First-principles data

## CrOCl (space group Pmmn)
HSEsol results
theoretical bandgap: 3.27 eV
observed: band gap 2.8 eV (bulk)

## CdEr₂S₄ spinel
r²SCAN+rVV10 results
remark: 4f levels left out
theoretical bandgap: 1.54 eV
observed: optical gap 1.8 eV (spinel, approximate, optical absorption)

## CsAg5Te3 (space group P42/mnm)
BLYP results
remark: it relaxed far from the starting structure
theoretical bandgap: 0.31 eV

## Cs3As (space group P63cm), on the r2SCAN+rVV10 structure
TASK results
theoretical bandgap: 1.90 eV

## orthorhombic V₂O₅ (space group Pmmn)
LAK results
theoretical bandgap: 2.26 eV
observed: band gap 2.4 eV

## rhombohedral SbI3 (space group R-3)
optB86b-vdW results
theoretical bandgap: 1.97 eV
observed: band gap 2.2 eV

## witherite (BaCO3) (space group Pnma)
BEEF-vdW results
theoretical bandgap: 4.56 eV

## CuCs₂Cl₄ (space group Pnma)
HSE06+D3 results
theoretical bandgap: 2.55 eV

## Pb2NbO2(SeO3)2Cl (space group P21), on the r2SCAN structure
G0W0@HSE06 results
theoretical bandgap: 4.72 eV
observed: Pb2NbO2(SeO3)2Cl (monoclinic): band gap 3.67 eV

## diamond-cubic Ge (space group Fd-3m), with r2SCAN cell and atomic positions
G0W0@r²SCAN results
theoretical bandgap: 0.77 eV

## marcasite-type RuSb2 (space group Pnnm), on the r2SCAN structure
DD-RSH-CAM results
remark: without spin–orbit coupling, which may invert its bands
theoretical bandgap: 0.34 eV
observed: band gap 0.3 eV (powder, 300 K, thermal activation of conductivity)

## Ag2Nb(S2)(P2S6) (space group Pnma), on the r2SCAN structure
CAM-B3LYP results
theoretical bandgap: 5.59 eV

## Cs2TeI6 (space group Fm-3m), on the r2SCAN+rVV10 structure
r²SCAN0 results
theoretical bandgap: 2.44 eV
observed: band gap 1.5 eV (indirect)

## K₂Si₂O₅ (space group Cc)
B3LYP results
remark: it relaxed far from the starting structure
theoretical bandgap: 6.26 eV

## cubic perovskite MnTlCl₃ (space group Pm-3m)
r²SCAN results
theoretical bandgap: 3.67 eV

## CaTiSiO5 (space group C2/c)
B3LYP results
theoretical bandgap: 4.88 eV

## B1 AgBr, with r2SCAN cell and atomic positions
HSE06 with spin-orbit coupling results
theoretical bandgap: 1.92 eV
observed: band gap 2.5 eV (powder, UV-vis diffuse reflectance)

## MnCsBr₃ (space group P6₃/mmc)
r²SCAN0 results
theoretical bandgap: 5.99 eV

## chalcopyrite CdGeP₂ (space group I-42d), with r2SCAN cell and atomic positions
LC-ωPBE results
theoretical bandgap: 6.26 eV
observed: band gap 1.8 eV (0 K)

## Cs3Bi2I6Cl3 (space group P-3m1), on the r2SCAN+rVV10 structure
QSGW results
theoretical bandgap: 3.96 eV
observed: band gap 2.07 eV

## defect chalcopyrite In₂ZnTe₄
r²SCANh results
theoretical bandgap: 1.85 eV
observed: band gap 1.4 eV (indirect, photoconductivity)

## In₂Na₂GeSe₆ (space group Cc), geometry: r2SCAN-rVV10
HSE06 results
theoretical bandgap: 2.39 eV
observed: band gap 2.47 eV (powder, UV-vis-NIR diffuse reflectance)

## Bi₂Ba₃TeO₉ (space group P-3c1), with r2SCAN cell and atomic positions
r²SCANh results
theoretical bandgap: 3.18 eV

## spinel Sn₃N₄ (space group Fd-3m), with r2SCAN cell and atomic positions
HSE06 results
theoretical bandgap: 1.64 eV
observed: band gap 1.6 eV (powder, soft X-ray absorption and emission spectroscopy)